beta-NaFeO2-type LiGaS2
functional: HSE06
calculated band gap: 4.3 eV
experimental value: band gap = 3.93 eV (300 K, optical absorption)

o'-P2O5 [Pnma, #62]
functional: r2SCAN+rVV10
bulk modulus: 49 GPa
experimental value: P2O5 (amorphous): bulk modulus = 24.8 GPa (293 K)